First-principles data

Calculations on RbY(TeO3)2 (Pnma) with PBEsol yield a formation enthalpy of -1.93 eV per atom. With LAK, we obtain for spinel ZnFe2O4 (Fd-3m) a formation enthalpy of -1.80 eV per atom. When ZnFe2O4 (Fd-3m) is measured, the formation enthalpy is -1171.9 kJ/mol (franklinite, 298 K). With PBE+D3, we obtain for VCo3 (P63/mmc) a formation enthalpy of -0.21 eV per atom. With optB88-vdW, we obtain for chalcopyrite CuGaTe2 (I-42d) a formation enthalpy of -0.26 eV per atom. Measurements on CuGaTe2 (I-42d) find a formation enthalpy of -168.2 kJ/mol. Calculations on rocksalt lanthanum monosulphide (Fm$\bar{3}$m, No. 225) with r²SCAN+D4 yield a formation enthalpy of -2.47 eV per atom. As measured, it has a formation enthalpy of -456 kJ/mol, or -2.363 eV/atom (298 K). With revPBE, we obtain for Ga4 Se7 Sn1 (Pc, No. 7) a formation enthalpy of -0.56 eV per atom. With BLYP, we obtain for AlN (F-43m) a formation enthalpy of -1.52 eV per atom. When AlN (hexagonal, P63mc) is measured, the formation enthalpy is -318.6 kJ/mol. Calculations on jacobsite (Mn ferrite) with BEEF-vdW yield a formation enthalpy of -1.43 eV per atom. As measured, MnFe2O4 (Fd-3m) has a formation enthalpy of -292.8 kcal/mol (spinel, 298 K, galvanic cell EMF). Calculations on zinc orthosilicate (R$\bar{3}$, No. 148) with rev-vdW-DF2 yield a formation enthalpy of -2.15 eV per atom. Experimentally, Zn2SiO4 (R-3) has a formation enthalpy of -1636.7 kJ/mol (298 K). Calculations on Na2CdSnS4 (C2) with r²SCAN+D3 yield a formation enthalpy of -0.95 eV per atom. Calculations on wurtzite-derived zinc silicon nitride with revPBE+D3 yield a formation enthalpy of -0.83 eV per atom. Calculations on Cs2CdGe3S8 (P212121) with SCAN yield a formation enthalpy of -0.82 eV per atom. Calculations on CeTe3 (Cmcm) with vdW-DF3-opt2 yield a formation enthalpy of -0.99 eV per atom. Calculations on L10 FePt (P4/mmm) with r2SCAN yield a formation enthalpy of -0.34 eV per atom. Experiment gives it a formation enthalpy of -45.9 kJ/mol (give or take 0.02). Calculations on mercuric potassium cyanide (Fd$\bar{3}$m, No. 227) with BEEF-vdW yield a formation enthalpy of -0.01 eV per atom. When it is measured, the formation enthalpy is -32.2 kJ/mol. Calculations on thorium monosilicide (Pnma, No. 62) with vdW-DF-cx yield a formation enthalpy of -0.72 eV per atom. Experiment gives it a formation enthalpy of -30.6 kcal/mol (298 K). Calculations on KGaSnSe4 (I222) with HSEsol yield a formation enthalpy of -0.80 eV per atom. With MS2, we obtain for rock-salt PbSe (Fm-3m) a formation enthalpy of -0.51 eV per atom. Experiment gives PbSe (Fm-3m) a formation enthalpy of -98.5 kJ/mol (298.15 K, mean of electrochemical cell and calorimetry values). With vdW-DF-cx, we obtain for NaCl-type potassium bromide a formation enthalpy of -1.80 eV per atom. Experimentally, KBr (Fm-3m) has a formation enthalpy of -393.9 kJ/mol (compiled standard enthalpy). With HSE06, we obtain for bismuth selenide iodide (Pnma, No. 62) (remark: it relaxed far from the starting structure) a formation enthalpy of -0.46 eV per atom. As measured, it has a formation enthalpy of -103 kJ/mol, or -0.355 eV per atom (at 298 K, by electromotive force measurements). With rVV10, we obtain for Ga1 Pd2 (Pnma, No. 62) a formation enthalpy of -0.57 eV per atom. Experimentally, it has a formation enthalpy of -0.667 eV per atom (give or take 0.021, by high-temperature direct synthesis calorimetry). Calculations on SmCrO3 (Pnma) with r²SCAN+rVV10 yield a formation enthalpy of -3.25 eV per atom. Calculations on O12 Rb2 Se4 Zn3 (P2$_1$/c, No. 14) with PBE+D3 yield a formation enthalpy of -1.24 eV per atom. Calculations on Ag1 I2 O8 V1 (Pccn, No. 56) with HSE06, corrected for spin-orbit coupling yield a formation enthalpy of -0.78 eV per atom.